Simulation summary

Calculations on AlAu2Zr [P6_3/mmc] (-2.4% biaxial strain in the (0001) plane) with r²SCAN yield a calculated band gap of 0.00 eV.
With HSE06, we obtain for weberite-type Ag2O7Te2 (+1.5% biaxial strain in the (001) plane) (remark: doubtful) a calculated band gap of 0.46 eV.
Calculations on TaW3Se8 [P-6m2] (+1.6% biaxial strain in the (0001) plane, other dimensions held) with LDA yield a calculated band gap of 0.00 eV.
Calculations on Ba2CoCuN2 [Pmmm] (on the lattice of Ca2CoCuN2) with vdW-DF2 yield a calculated band gap of 0.00 eV.
With HSE06, we obtain for HfLa4O10Zr [Amm2] a calculated band gap of 5.10 eV.
With PBEsol, we obtain for Hg5MgSe6 [R32] a calculated band gap of 0.00 eV.
With MS-B86bl, we obtain for Ba2IrO4 [I4/mmm] (+2% biaxial strain in the (001) plane) a calculated band gap of 0.00 eV. When Ba2IrO4 (I4/mmm) is measured, the band gap is 0.11 eV (film, 295 K, optical absorption edge).
Calculations on NaCuSe [P63/mmc] with HSE06 yield a calculated band gap of 1.15 eV.
Calculations on aluminum diboride [P6/mmm] (+2% uniaxial strain along [11-20]) with HSE06 yield a calculated band gap of 0.00 eV.
Calculations on mercuric chloride [P-3m1] with r2SCAN+D4 yield a calculated band gap of 2.52 eV. Experiment gives HgCl2 (Pnma) an optical gap of 4.45 eV (300 K, optical absorption edge).
With LDA, we obtain for AgCu2O10S2 [C2/m] a calculated band gap of 0.00 eV.
With PBEsol, we obtain for Cr4Mo3 [C2/m] (+2.25% biaxial strain in the (001) plane, other dimensions held) a calculated band gap of 0.00 eV.